r2SCAN meta-GGA run on InNi3 (I4/mmm) (remark: doubtful: it includes the strain energy of another functional's geometry) finished: formation energy = -0.03 eV atom⁻¹ [measured: InNi3 (P63/mmc): formation enthalpy = -47.1 kJ/mol, or -0.122 eV per atom (at 298 K)]
PET-OMAD-S (machine-learned potential) run on Sn6S5Se (P-3m1) finished: formation energy = -0.46 eV atom⁻¹
DFT (PBEsol) run on Zn2HfSiO6 (P21/c) finished: formation energy = -2.44 eV atom⁻¹
LAK run on Au2PbP2 (Cmcm) (remark: doubtful: it includes the strain energy of another functional's geometry) finished: formation energy = -0.15 eV atom⁻¹
PBE+D3(BJ) run on InGa3S4 (P3m1) finished: formation energy = -0.68 eV atom⁻¹
r2SCAN meta-GGA run on Al4PAs2Sb (Cm) finished: formation energy = -0.53 eV atom⁻¹
DFT (PBEsol) run on AlIn3O6 (R3) finished: formation energy = -1.99 eV atom⁻¹
DFT-LDA run on WMoS4 (Pm) (remark: doubtful: it includes the strain energy of another functional's geometry) finished: formation energy = -1.06 eV atom⁻¹
DFT (PBE) run on Ga3Li (Pm-3m) finished: formation energy = -0.19 eV atom⁻¹
MS2 run on PtMo3Se5Te3 (P3m1) (remark: doubtful: it includes the strain energy of another functional's geometry) finished: formation energy = -0.38 eV atom⁻¹
DFT-LDA run on PbGeC2 (P-4m2) finished: formation energy = 1.10 eV atom⁻¹
MS2 run on BaRh2B2 (I4/mmm) (remark: doubtful: it includes the strain energy of another functional's geometry) finished: formation energy = -0.36 eV atom⁻¹
LAK run on NbTiSi4 (C2/m) (remark: doubtful: it includes the strain energy of another functional's geometry) finished: formation energy = -0.36 eV atom⁻¹
DFT (PBE) run on MgSnN2 (P3m1) finished: formation energy = -0.23 eV atom⁻¹
DFT (PBEsol) run on Sr2ZrRuO6 (C2/m) (remark: doubtful: it includes the strain energy of another functional's geometry) finished: formation energy = -2.78 eV atom⁻¹
DFT (PBE) run on AgAl (P-6m2) finished: formation energy = -0.05 eV atom⁻¹
DFT (PBE) run on Pb2SSe (C2/m) finished: formation energy = -0.55 eV atom⁻¹
DFT (PBEsol) run on Ta3VS10 (Cm) finished: formation energy = -0.52 eV atom⁻¹
WC run on In2GaAlO6 (Cm) (remark: doubtful: it includes the strain energy of another functional's geometry) finished: formation energy = -1.94 eV atom⁻¹
DFT (PBEsol) run on MgZn2O3 (P3m1) finished: formation energy = -1.89 eV atom⁻¹
DFT (PBE) run on HgTiNSb (P3m1) finished: formation energy = 0.18 eV atom⁻¹
SevenNet-0 (machine-learned potential) run on GaAl5As6 (P3m1) finished: formation energy = -0.47 eV atom⁻¹
DFT-LDA run on LiScF4 (R-3m) finished: formation energy = -3.75 eV atom⁻¹
DFT (PBE) run on PdAuSn8 (C222) finished: formation energy = -0.15 eV atom⁻¹